When the (11-20) surface of CaCdGeP2 (P63mc) (4.0 Å film) is calculated with DFT-PBEsol, the valence band maximum below the vacuum level is 4.42 eV. We ran DFT-PBE on ThCr2Si2-type SrCo2P2 and found that its total magnetic moment per atom is 0.14 μB per atom. When Rh2CdPb3 (Fmm2) is calculated with DFT-PBE, the frequency of the lowest Γ-point optical mode (negative values denote imaginary frequencies) is 63.49 1/cm. When a N atom occupying an O lattice site (site 2 of 3) in monoclinic Cd3TeO6 (8.33% N-doped) is calculated with HSE06@PBE, the calculated highest occupied to lowest unoccupied eigenvalue gap is 1.666 eV, the net μ_spin per cell is 1 Bohr magnetons and the maximum local spin moment is 0.275 Bohr magnetons. When Zn3SeTe2 (P3m1) is calculated with DFT-PBEsol, the a-axis length is 4.197 Å, the unit-cell parameter c is 10.26 Å, the density ρ is 5.627 g cm⁻³, the ⟨d_NN⟩ is 2.533 Å and the minimum interatomic distance is 2.442 Å. We ran B3LYP on a neutral missing Se atom (site 3 of 3) in monoclinic Ga2Se3 (cell size N_atoms = 30) and found that its calculated maximum bandgap in the neighbourhood of the Fermi energy is 2.411 eV and its calculated highest occupied to lowest unoccupied eigenvalue gap is 2.411 eV. Measurements on undoped Ga2Se3 (β, Cc) find a band gap of 1.98 eV (300 K, indirect, optical absorption). We ran DFT-PBEsol on a neutral missing Si atom (site 2 of 3) in ordered Ge0.25Si0.75O2 (Pmmm) (36-atom cell, μ_i = μ_i(pure element)) and found that its formation energy is 14.25 eV. When the (100) surface of Pb2Be2MgS5 (C2/m) (12.9 Å film) is calculated with DFT (r2SCAN), the calculated minimum direct band gap is 1.829 eV. We ran PBE+D3(BJ) on stibioclaudetite (SbAsO3) (P21/c) and found that its volume is 15.9 Å^3/atom. As measured, it has a volume of 16.33 Å³/atom (diffraction). When a sheet of SnPb3O4 is calculated with DFT-PBEsol, the ⟨d_NN⟩ is 2.253 Å, the z_max − z_min of the atomic positions is 2.456 Å, the a-axis length is 5.538 Å, the mean Pb–neighbor distance (4 nearest neighbors) is 2.320 Å and the mean Sn–neighbor distance (4 nearest neighbors) is 2.213 Å. We ran DFT-PBEsol on AgMgZn (Cmcm) and found that its volume is 17.4 Å^3/atom. We ran DFT-PBEsol on the (110) face of TiCo (Pm-3m) (6.2 Å thick film) and found that its work function φ is 4.25 eV. We ran DFT-PBEsol on the (10-11) face of Cu2Al3 (R-3m) (9.8 Å thick film) (remark: doubtful) and found that its electronic density of states near the Fermi level (within about 0.2 eV) is 0.301 states/eV per atom. We ran DFT-PBEsol on a Zn atom occupying a Ni lattice site in Co2NiSi6 (P-3m1) (1 out of 4) (remark: doubtful) and found that its electronic density of states near the Fermi level (within about 0.4 eV) is 0.214 states/eV per atom. When Ta3Nb2VN6 (P-6) is calculated with PET-OMat-S (machine-learned potential), the Θ_D (elastic) is 563.1 K. When a neutral N interstitial in beta-Si3N4 (P63/m) (28-atom cell) is calculated with AM05, the net μ_spin per cell is 1 Bohr magnetons and the maximum local spin moment is 0.429 Bohr magnetons.